Simulation summary

crystal & space group & system & theory & result & experiment \\
\hline
BaIrIn2 & Cmcm & - & PET-MAD-S 1.6 (machine-learned potential) & volume 26.4 Å³ per atom & volume = 25.71 Å³/atom (diffraction) \\
In$_{2}$ScYN$_{4}$ & #10 & neutral N vacancy (next to 3 In, 2 Sc and 1 Y), vs. pure elements, 32 atoms/cell & MACE-MPA-0 (machine-learned potential) & formation energy 1.92 eV & - \\
AlGa$_{2}$InSe$_{6}$(110) surface & #15 & 8.4 Å thick & rSCAN & ionization potential 6.05 eV & - \\
Ni7Au2 & P-31m & neutral Ni vacancy (next to 6 Au and 6 Ni), 27-atom cell & PBEsol & density of states within about 0.4 eV of the Fermi level 1.455 states/eV per atom; spin polarisation near the Fermi level -63.71 %; net spin moment of the cell 11.89 μB; largest spin moment on one atom 0.687 μB & - \\
NaBC(11-20) surface & #194 & 4.2 Å thick & HISS & computed smallest direct gap 2.194 eV & - \\
GaB$_{4}$P$_{5}$ & #44 & - & r2SCAN & lattice constant a 3.314 Å; lattice constant b 16.74 Å; lattice constant c 4.737 Å & - \\
Ag5Cu4 & P31m & - & PBEsol & density of states within about 0.2 eV of the Fermi level 0.246 states/eV per atom & - \\
ordered InP$_{0.5}$As$_{0.5}$(010) surface & #8 & 8.5 Å thick & PBEsol & surface energy 0.60 J/m² & - \\